Task: estimate the r2SCAN result for Si$_{5}$C$_{3}$Ge$_{2}$ (Cm, no. 8).
Answer: unit cell dimension a 11.49 angstrom, unit cell dimension b 3.323 angstrom, unit cell dimension c 8.368 angstrom and conventional unit-cell parameter β 119.8 deg

Q: What does r2SCAN give for an In substitutional on Sb in BaPtSb (P$\bar{6}$m2, no. 187) (1/8 substitution)?
A: The unit cell dimension a is 4.581 angstrom, the unit cell dimension c is 4.929 angstrom, the average of the 3 shortest interatomic distances from the doping site is 2.660 angstrom and the change in average atomic volume is 0.080 %.

Q: What does PBEsol give for Br substituting for Te (next to 1 Hg and 3 Zn) in HgZn3S2Te2 (Cm) (12.5% Br)?
A: The unit cell dimension a is 13.86 angstrom, the unit cell dimension b is 4.107 angstrom, the unit cell dimension c is 7.122 angstrom, the average of the 4 shortest interatomic distances from the doping site is 2.739 angstrom and the change in average atomic volume is -0.042 %.

Q: What does PBEsol give for a sheet of MoSeTe?
A: The unit cell dimension a is 3.380 angstrom, the average nearest-neighbor distance is 2.586 angstrom, the distance between the outermost atomic planes is 3.473 angstrom and the mean interatomic distance between selenium and its 3 nearest neighbouring atoms is 2.531 angstrom.

Task: estimate the PBE result for Ga substituting for Pb in Pb2ZrTiO6 (I4mm) (1 in 6).
Answer: unit cell dimension a 5.565 angstrom, unit cell dimension c 9.524 angstrom, average of the 4 shortest interatomic distances from the doping site 2.134 angstrom and change in average atomic volume 1.292 %

Task: estimate the PBE result for a P substitutional on O in monteponite (cadmium(II) oxide) (1/16 substitution).
Answer: unit cell dimension a 4.835 angstrom, average of the 6 shortest interatomic distances from the doping site 2.554 angstrom and change in average atomic volume 3.308 %

Q: What does PBEsol give for a P substitutional on Sb in FeSb (iron monoantimonide) (Cmcm, no. 63) (1/16 substitution)?
A: The unit cell dimension a is 3.919 angstrom, the unit cell dimension b is 6.740 angstrom, the unit cell dimension c is 4.993 angstrom, the average of the 6 shortest interatomic distances from the doping site is 2.343 angstrom and the change in average atomic volume is -1.905 %.

Q: What does PBE give for MnTe$_{2}$ (manganese ditelluride) (Fd$\bar{3}$m, no. 227)?
A: The unit cell dimension a is 10.92 angstrom, the crystallographic density D$_{x}$ is 6.329 g/cm³, the average nearest-neighbor distance is 2.691 angstrom and the closest atom–atom distance is 2.691 angstrom.
Experiment gives MnTe2 (Pa-3) a density of 6.15 g/cm³ (from lattice constant).

Task: estimate the r2SCAN result for LiNbO3-type ZnSnO3 (R3c).
Answer: unit cell dimension a 5.280 angstrom and unit cell dimension c 14.04 angstrom
When it is measured, a = 5.262, c = 14.003 Å (powder).

Q: What does PBE+D3(BJ) give for monoclinic molybdenum ditelluride?
A: The unit cell dimension a is 6.335 angstrom, the unit cell dimension b is 3.470 angstrom, the unit cell dimension c is 13.27 angstrom, the crystallographic density D$_{x}$ is 8.017 g/cm³, the average nearest-neighbor distance is 2.729 angstrom and the conventional unit-cell parameter β is 93.99 deg.
In the lab, it shows a = 6.328, b = 3.477 Å (1T' monoclinic, 300 K, monoclinic setting, neutron powder diffraction, on the paper's own axes) and a density of 7.67 g/cm³ (β, monoclinic).

Task: estimate the LDA result for In$_{4}$GaAlAs$_{6}$ (P1, no. 1).
Answer: unit cell dimension a 4.171 angstrom, unit cell dimension b 8.343 angstrom and unit cell dimension c 9.325 angstrom

Task: estimate the PBE result for an As substitutional on Si in Ta$_{6}$AlSiC$_{4}$ (P$\bar{6}$m2, no. 187) (1/4 substitution).
Answer: unit cell dimension a 3.133 angstrom, unit cell dimension c 18.65 angstrom, average of the 6 shortest interatomic distances from the doping site 2.683 angstrom and change in average atomic volume 0.245 %

Task: estimate the PBE result for a Pb substitutional on Sb (next to 4 Bi, 2 Sb and 6 Yb) in YbBiSb (Amm2, no. 38) (1/12 substitution).
Answer: unit cell dimension a 4.533 angstrom, unit cell dimension b 4.580 angstrom, unit cell dimension c 16.76 angstrom, average of the 12 shortest interatomic distances from the doping site 3.503 angstrom and change in average atomic volume 0.456 %

Task: estimate the r2SCAN result for W3MoSi8 (Cmmm).
Answer: unit cell dimension a 4.541 angstrom, unit cell dimension b 7.807 angstrom, unit cell dimension c 9.085 angstrom, crystallographic density D$_{x}$ 8.993 g/cm³, average nearest-neighbor distance 2.587 angstrom and closest atom–atom distance 2.573 angstrom

Task: estimate the PBE result for Li2TaNbS6 (R3).
Answer: unit cell dimension a 6.320 angstrom, unit cell dimension c 16.91 angstrom, crystallographic density D$_{x}$ 4.089 g/cm³, average nearest-neighbor distance 2.375 angstrom and mean interatomic distance between lithium and its 6 nearest neighbouring atoms 2.595 angstrom

Q: What does PBEsol give for a C substitutional on Ge in ordered Ge$_{0.125}$Si$_{0.875}$ (R3, no. 146) (1/4 substitution)?
A: The unit cell dimension a is 9.220 angstrom, the unit cell dimension c is 5.694 angstrom, the average of the 4 shortest interatomic distances from the doping site is 1.956 angstrom and the change in average atomic volume is -4.471 %.